Calculations on triclinic InNbO₄ (indium niobate) (P1̄) with DFT (r2SCAN) yield a volume of 12 Å³ per atom. As measured, InNbO4 (P2/c) has a volume of 11.96 Å³/atom (diffraction).
With DFT (PBEsol), we obtain for Ca3CoC4 (C2/m) a bulk modulus of 76 GPa.
Calculations on Gd2O3 (P63/mmc) with DFT (PBEsol) yield a shear modulus (Hill average) of 53.13 GPa, a Young's modulus (Hill average) of 141.0 GPa, an elastic constant C11 of 229.8 GPa, an elastic constant C12 of 139.4 GPa, an elastic constant C13 of 82.80 GPa and an elastic constant C33 of 181.3 GPa. In experiments on Gd2O3 (C2/m), the shear modulus is 58.8 GPa (polycrystal, room-temperature moduli extrapolated linearly to zero porosity). In experiments on Gd2O3 (phase not stated), the Young's modulus is 124 GPa (ceramic, containing about 2% Tb, sintered at 1500 C).
With MS2, we obtain for rocksalt mercuric oxide (at a pressure of 12 GPa) a volume of 13 Å³ per atom. In experiments on HgO (Imm2) at ambient pressure, the volume is 16.13 Å³/atom (diffraction).
Calculations on MgSrCaFeO6 (F-43m) with DFT (r2SCAN) yield a volume of 13 Å³ per atom.
Calculations on La4VP2Se (P2/m) with DFT (PBEsol) (remark: not the ground state) yield a density of states within about 0.2 eV of the Fermi level of 0.561 states/eV per atom, a spin polarisation near the Fermi level of 6.62 % and a largest spin moment on one atom of 3.105 μB.
Calculations on monoclinic HgAu₂SiS₃Se (Cm) (lattice parameters set to Ag₂HgSiS₃Se values) with DFT (r2SCAN) (remark: doubtful) yield a mean electron mass of 0.35 electron masses.
With DFT (PBEsol), we obtain for rhombohedral B₅PAs₃Sb (R3m) (+1% biaxial strain parallel to (101̄0)) (remark: doubtful: the gap is so narrow that the bands may be inverted) a hole mass (harmonic mean over directions) of 0.294 m_e.
Calculations on monoclinic PbGeBr₄ (P2/m) with PET-OMat-S (machine-learned potential) (remark: doubtful: it includes the strain energy of another functional's geometry) yield an energy of formation of -0.9 eV per atom.
With DFT (PBEsol), we obtain for VSn2TaO8 (Immm) a density of states within about 0.4 eV of the Fermi level of 0.295 states/eV per atom, a spin polarisation near the Fermi level of 77.80 %, a shear modulus (Hill average) of 90.55 GPa, a Young's modulus (Hill average) of 236.7 GPa, a largest spin moment on one atom of 1.471 μB and a Poisson's ratio (Hill average) of 0.307.
Calculations on hexagonal Ni₃PtSi₂ (P6̄m2) (at a pressure of 1.5 GPa) with HSE12 yield a density of states within about 0.2 eV of the Fermi level of 0.285 states/eV per atom.
Calculations on tetragonal TiGeO₄ (I4̄) (+1.5% biaxial strain parallel to (001)) with HSE06+BSE yield a binding energy of the lowest direct exciton of 2.204 eV, an energy of the lowest bright exciton of 4.330 eV and a refractive index at 589 nm with excitons of 1.729.
With DFT (r2SCAN), we obtain for hexagonal Fe₂LaGe (P6₃/mmc) a density of states within about 0.2 eV of the Fermi level of 0.739 states/eV per atom, a spin polarisation near the Fermi level of -47.48 % and a largest spin moment on one atom of 2.568 μB.
Calculations on Hg3S2Se (I-4m2) with DFT (r2SCAN) yield a density of 7.548 g/cm³ and a mean distance to the nearest neighbour of 2.594 Å.
Calculations on cubic BaRbP (F4̄3m) with BLYP yield an energy of formation of -0.9 eV per atom.
With AM05, we obtain for tetragonal ZnBa₂F₆ (I4/mmm) (-3% (110) biaxial strain, out-of-plane dimension fixed) an energy relative to the unstrained cell of 14.23 meV/atom and a mean in-plane stress, positive in tension of -5.524 GPa.
Calculations on C40 CrSi2 (P6222) (+2% uniaxial strain along [11-20]) with SCAN+rVV10 yield an energy relative to the unstrained cell of 5.283 meV/atom and a uniaxial stress, positive in tension of 7.474 GPa.
With DFT (r2SCAN), we obtain for cubic AlHgCoRh (F4̄3m) (remark: doubtful: the cells may be in different spin or electronic states, so their differences needn't come from the stated change) an elastic constant C44 of 46.61 GPa.
With DFT (r2SCAN), we obtain for trigonal Co₃Ru₆Mo (P3m1) (+3% (101̄0) biaxial strain, out-of-plane dimension fixed) a net moment of 0.6 μB per atom.
Calculations on In5Ga3As8 (C2/m) with hybrid DFT (HSE06) yield a calculated band gap of 0.0 eV.
Calculations on tetragonal Sc₅SiS₄ (I4/m) with BLYP yield an energy of formation of -1.8 eV per atom.
Calculations on Hf2Sn3S10 (P-3m1) with HSE06+D3(BJ) yield a calculated band gap of 2.0 eV.
Calculations on rhombohedral ReSrF₆ (R3̄m) (lattice parameters set to BaReF₆ values) with DFT (PBEsol) yield a net moment of 0.4 μB per atom.
With DFT (LDA), we obtain for tetragonal Ta₂PbK₂O₇ (I4/mmm) a mean electron mass of 0.44 electron masses.
With PET-OMat-S (machine-learned potential), we obtain for orthorhombic PtNb₂Si₂ (Immm) an energy of formation of -0.7 eV per atom.
Calculations on D019 InNi₃ with DFT (PBEsol) yield a net moment of 0.1 μB per atom.
With DFT (LDA), we obtain for tetragonal Fe₂B (diiron boride) (I4/mcm) (at a pressure of 4.5 GPa) a density of states within about 0.2 eV of the Fermi level of 0.902 states/eV per atom, a spin polarisation near the Fermi level of -1.63 % and a largest spin moment on one atom of 1.500 μB. In the lab, Fe2B (tetragonal CuAl2-type, I4/mcm) at ambient pressure shows an ordered moment of 1.9 μB (for Fe).
Calculations on orthorhombic NiMg₃O₄ (Cmmm) with DFT (PBEsol) (remark: doubtful) yield a mean electron mass of 1.51 electron masses.
Calculations on orthorhombic Mn₂BaN₃ (Cmcm) with TM yield a density of states within about 0.4 eV of the Fermi level of 0.581 states/eV per atom.
Calculations on tetragonal Mo₂Hf₃C₃N₂ (I4/mmm) with hybrid DFT (HSE06) yield an energy of formation of -0.9 eV per atom.
Calculations on monoclinic Al₂GaIn₃Sb₆ (Cm) (Cm configuration, 67% heteroatomic pairs) with DFT (PBEsol) yield a volume of 32 Å³ per atom.
Calculations on orthorhombic GaCa (Pnma) with AM05 yield a density of states within about 0.2 eV of the Fermi level of 0.643 states/eV per atom.